tetragonal Ni2CoW in I4/mmm, no. 139 was studied in HSE03, where its calculated band gap equals 0.00 eV.
A 2D form of orthorhombic chromium(III) oxychloride (CrOCl) in Pmmn, no. 59 (1-layer) was studied in rev-vdW-DF2, where its energy of formation equals -1.69 eV/atom.
Measurements on NiMoO4 (C2/m) find an ordered moment of 1.45 μB (for Ni, 1.5 K, neutron powder diffraction). alpha-NiMoO4 in C2/m was studied in WC, where its largest spin moment on one atom equals 1.552 μB.
triclinic Cd3ZnHg2S2Se4 in P1, no. 1 was studied in DFT-HSE06, where its mean distance from Cd to its 4 nearest neighbours equals 2.613 Å.
Within DFT-PBEsol, the (10-10) facet of hexagonal tungsten tetraboride (WB4) in P6_3/mmc, no. 194 (film thickness 10.2 Å) is found to have a density of states within about 0.2 eV of the Fermi level of 0.237 states/eV per atom.
Within vdW-DF-cx, the (100) surface of WCo2Ni in I-4m2 (7.1 Å film) (remark: doubtful: it includes the strain energy of another functional's geometry) is found to have a surface energy of 3.70 J/m2.
Within DFT-HSE06, monoclinic Li4Si2Se5S in Cm, no. 8 (remark: doubtful: it includes the strain energy of another functional's geometry) is found to have an energy of mixing from Li2SiS3 and Li2SiSe3 in the Cmc21 structure of 6.383 meV/atom.
Within DFT-PBEsol, the point defect O(P) (next to 3 Al and 1 In) in monoclinic Al3InP2As2 in Cm, no. 8 (1 out of 8) (remark: doubtful: it relaxed to a cell whose proportions differ from the given one's by over 8%) is found to have a substitution energy of -1.71 eV.
Within DFT-HSE06, the point defect K(Li) (6-fold site) in monoclinic CrLi2Cl4 in C2/c, no. 15 (1 out of 8) (remark: not the ground state; doubtful) is found to have a calculated widest gap near the Fermi level of 3.352 eV.
Within DFT-r2SCAN, the neutral point defect V(As) (site 4 of 7) in monoclinic Al2GaIn4As7 in Cm, no. 8 (cell size N_atoms = 42) is found to have a mean outward shift of the defect site's first shell of neighbours of -0.248 Å and a largest shift of a host atom of 0.480 Å.
Within SevenNet-0 (machine-learned potential), the (101) facet of tetragonal Th2Ge in I4/mcm, no. 140 (film thickness 9.3 Å) is found to have a surface energy of 0.96 J/m2.
Within DFT-r2SCAN, the (001) facet of tetragonal Zr2Ge in P4/nmm, no. 129 (film thickness 7.7 Å) is found to have a mean distance to the nearest neighbour of 2.807 Å, a distance between the film's outermost nuclei of 5.043 Å and a shortest distance between two atoms of 2.796 Å.
La2PAs in R-3m was studied in PET-OMat-S (machine-learned potential), where its shear modulus (Hill average) equals 38.07 GPa, its Young's modulus (Hill average) equals 96.08 GPa, its elastic constant C11 equals 114.8 GPa, its elastic constant C12 equals 37.78 GPa, its elastic constant C13 equals 49.08 GPa and its elastic constant C33 equals 103.6 GPa.
Within BLYP, Ga3AlN2Sb2 in P1 is found to have a density of states within about 0.4 eV of the Fermi level of 0.182 states/eV per atom.
The (001) surface of NbW6Mo5 in Immm (20.1 Å film) was studied in r2SCAN+SOC (remark: doubtful: it includes the strain energy of another functional's geometry), where its surface energy equals 3.32 J/m2.
Within r2SCAN+rVV10, the point defect Co(Al) in B2 nickel monoaluminide in Pm-3m, no. 221 (1 out of 16) is found to have a density of states within about 0.4 eV of the Fermi level of 0.460 states/eV per atom, a spin polarisation near the Fermi level of -7.16 %, a net spin moment of the cell of 2.64 μB and a largest spin moment on one atom of 2.051 μB.
Within MACE-MPA-0 (machine-learned potential), tetragonal IrCrTi2 in P4/mmm, no. 123 is found to have a bulk modulus of 207 GPa.
Within DFT-HSE06, orthorhombic Mg12Rb2CsAs9 in Cmmm, no. 65 is found to have an energy of mixing from CsMg4As3 and RbMg4As3 in the P4/mmm structure of 0.666 meV/atom.
The (10-10) facet of trigonal ZnMo2 in P-3m1, no. 164 (film thickness 11.5 Å) was studied in DFT-r2SCAN, where its density of states within about 0.2 eV of the Fermi level equals 0.730 states/eV per atom.
The point defect Ir(Pt) (site 1 of 3) in orthorhombic SnAl3Pt4Y2 in C222, no. 21 (1 out of 12) was studied in DFT-HSE06, where its density of states within about 0.4 eV of the Fermi level equals 0.327 states/eV per atom.
The point defect As(Se) (next to 2 Ta and 1 Zr) in triclinic TaZr2Se6 in P-1, no. 2 (1 out of 24) was studied in SOGGA11, where its density of states within about 0.4 eV of the Fermi level equals 0.302 states/eV per atom.
Br substituting for S (site 1 of 4) in TiMo3S4Se4 in P3m1 (1 in 16) was studied in rVV10, where its substitution energy equals 1.19 eV.
The (10-10) facet of hexagonal Ni3SrGe2 in P6_3/mmc, no. 194 (film thickness 6.9 Å) was studied in DFT-PBEsol, where its density of states within about 0.2 eV of the Fermi level equals 0.799 states/eV per atom.
Within vdW-DF3-opt2, the (110) facet of cubic tin ditelluride (SnTe2) in Pa-3, no. 205 (film thickness 5.3 Å) is found to have a calculated smallest direct gap of 0.913 eV.
The point defect Hf(Ta) in tetragonal ordered Ta0.5Nb0.5W in P4/mmm, no. 123 (1 out of 8) was studied in DFT-HSE06, where its density of states within about 0.4 eV of the Fermi level equals 0.706 states/eV per atom.
The (010) facet of orthorhombic MoWGeSi3 in Cmcm, no. 63 (film thickness 4.0 Å) was studied in DFT-PBEsol, where its work function equals 4.46 eV.
Within DFT-r2SCAN, the point defect Ge(Ga) (site 2 of 2) in defect chalcopyrite manganese gallium selenide (with 10% germanium) is found to have a net spin moment of the cell of 24 μB and a largest spin moment on one atom of 4.435 μB.
Within PET-MAD-S 1.6 (machine-learned potential), orthorhombic MoTa7 in Cmmm, no. 65 is found to have a shear modulus (Hill average) of 51.00 GPa, a Young's modulus (Hill average) of 137.2 GPa and a Poisson's ratio (Hill average) of 0.345.
Within rVV10, trigonal boron monoselenide (BSe) in P-3m1, no. 164 is found to have a hole mass (harmonic mean over directions) of 0.557 m_e.
The (001) facet of monoclinic TiSc4O4Se4 in C2/m, no. 12 (film thickness 16.2 Å) was studied in HSEsol, where its calculated band gap equals 0.00 eV.
Within DFT-r2SCAN, the point defect B(C) (next to 3 Hf and 3 Zr) in monoclinic Zr2Hf3C2N3 in Cm, no. 8 (1 out of 6) is found to have a lattice constant a of 5.649 Å, a lattice constant b of 3.262 Å, a lattice constant c of 13.44 Å, a mean distance from the doped site to its 6 nearest neighbours of 2.318 Å and a change in volume per atom of 0.804 %.
monoclinic SnSrBaTe3 in C2, no. 5 was studied in DFT-r2SCAN, where its mean electron mass equals 0.27 m_e.